First-principles data

Q: What does HSE06 give for a neutral As vacancy (V<sub>As</sub>) (site 5 of 5) in monoclinic Mo<sub>4</sub>P<sub>3</sub>As<sub>5</sub> [Cm] (36-atom cell)?
A: The electronic density of states near the Fermi level (within about 0.4 eV) is 0.299 states/eV per atom.

Q: What does HSE06 give for the (11-20) facet of rhombohedral AuFeSr<sub>2</sub>O<sub>6</sub> [R-3] (11.2 Å film) (remark: not the ground state; doubtful)?
A: The calculated electronic band gap is 0.62 eV.

Q: What does HSE06 give for a neutral In vacancy (V<sub>In</sub>) (site 5 of 5) in monoclinic In<sub>5</sub>P<sub>2</sub>As<sub>3</sub> [Cm] (30-atom cell) (remark: doubtful: the moment doesn't fit the electron count, so bands are partly filled on this k-mesh)?
A: The calculated widest band gap in the vicinity of the Fermi level is 0.246 eV, the calculated highest occupied to lowest unoccupied eigenvalue gap is 0.000 eV, the M<sub>tot</sub> per cell is 0.750 Bohr magnetons and the maximum site-projected spin moment is 0.322 Bohr magnetons.
As measured, In5P2As3 (alloy, F-43m) has a band gap of 0.79 eV (film, 77 K, photoluminescence).

Task: estimate the PBEsol result for a neutral O vacancy (V<sub>O</sub>) (site 3 of 5) in monoclinic W<sub>2</sub>AgYO<sub>8</sub> [C2/m] (24-atom cell, from the pure elements).
Answer: defect formation energy 4.80 eV